At the MACE-MPA-0 (machine-learned potential) level, Nb₂W₃C₂N₃ (P-6m2) shows a volume of 10.4 Å³/atom.
At the GGA-PBEsol level, Mg5SeTe4 (I-4m2) (-3% biaxial strain in the (001) plane) shows a volume of 31.2 Å³/atom.
At the GGA-PBEsol level, Li₂MgSnSe₃S (P1) shows a volume of 24.5 Å³/atom.
At the r2SCAN+D3(BJ) level, I₂Br (C2) (+1% strain applied along the [010] axis) shows a volume of 40.7 Å³/atom.
According to r2SCAN+D3(BJ), KScSe2 (P-3m1) has a volume of 25.8 Å³/atom.
At the GGA-PBEsol level, magnesium cadmium zinc selenide (MgCd₂Zn₂Se₅) (I-4m2) shows a volume of 25.3 Å³/atom.
According to HSEsol, the Sr-Rh-Zn-Al compound SrRhZnAl₂ (I4mm) has a volume of 19.7 Å³/atom.
At the r²SCAN level, CsSiTe₃ (P-1) shows a volume of 40.9 Å³/atom.
According to PET-MAD-S 1.6 (machine-learned potential), Li₃Y₂ScS₃Te₃ (P31m) has a volume of 25.7 Å³/atom.
According to PET-OMat-S (machine-learned potential), lithium nickel silicide (Li₂Ni₃Si) (R-3m) has a volume of 12.4 Å³/atom.
According to MACE-MPA-0 (machine-learned potential), CeFeCoP2 (I-4m2) has a volume of 14.3 Å³/atom.
When unstrained Ga2Se2Te (I41md) is measured, the volume is 28.26 Å³/atom (diffraction). At the PET-MAD-S 1.6 (machine-learned potential) level, Ga2Se2Te (I41md) (-3% biaxial strain in the (110) plane) shows a volume of 27.9 Å³/atom.
At the TM level, Nb₂Zr₄B₃C (C2) shows a volume of 15.5 Å³/atom.
According to DFT-LDA, Ag2Te2S (C2/m) has a volume of 25.4 Å³/atom.
According to r²SCAN, Ag₂HgSnTeSe₃ (Cm) has a volume of 29.5 Å³/atom.
At the BEEF-vdW level, Ba₄PC (P2/m) shows a volume of 45.8 Å³/atom.
According to SCAN+rVV10, Ni5SiAs (P4/mmm) has a volume of 11.3 Å³/atom.
At the r2SCAN+SOC level, La6Zn4AlGa (I4/mmm) shows a volume of 26.7 Å³/atom.
At the PET-OMAD-S (machine-learned potential) level, the Pd-Al compound PdAl₂ (Fm-3m) shows a volume of 17.0 Å³/atom.
In experiments on ScVO4 (I41/amd), the volume is 11.72 Å³/atom (diffraction). At the SevenNet-0+D3(BJ) (machine-learned potential) level, scandium vanadium oxide (ScVO₄) (Cmcm) shows a volume of 13.1 Å³/atom.
According to r²SCAN, RbSrCaO₆I (R3) (at 5 GPa) has a volume of 15.1 Å³/atom.
According to DFT-LDA, A15 Mo₃Al (Pm-3n) has a volume of 14.6 Å³/atom.
According to optB88-vdW, Ni5Au (P4/mmm) has a volume of 12.1 Å³/atom.
At the r²SCAN level, sodium lithium rhodium hydride (Na₂LiRhH₆) (P-3m1) (+1.6% biaxial strain parallel to (0001)) shows a volume of 11.9 Å³/atom.
As measured, As (R-3m) has a volume of 21.52 Å³/atom (299 K, diffraction). At the rVV10 level, alpha-As shows a volume of 23.9 Å³/atom.
At the HSE level, the Mo-Pd-Zn compound MoPd₆Zn (P4/mmm) shows a volume of 14.7 Å³/atom.
At the GGA-PBEsol level, PbSn₃SeS₃ (Amm2) shows a volume of 24.9 Å³/atom.
At the PET-OMat-S (machine-learned potential) level, sodium scandium indium bromide (Na₂ScInBr₆) (R3) shows a volume of 33.1 Å³/atom.
At the r²SCAN level, cadmium mercury magnesium sulfide (Cd₂HgMgS₄) (R3m) shows a volume of 24.9 Å³/atom.
According to r²SCAN, the Mn-Fe-Ga compound MnFe₂Ga₃ (Cmmm) has a volume of 15.3 Å³/atom.
At the HSE06+D3(BJ) level, InSbS3 (Cmc21) shows a volume of 22.5 Å³/atom.
According to r²SCAN, SnSTe (I2₁2₁2₁) (-2% strain applied along the [100] axis) has a volume of 34.9 Å³/atom.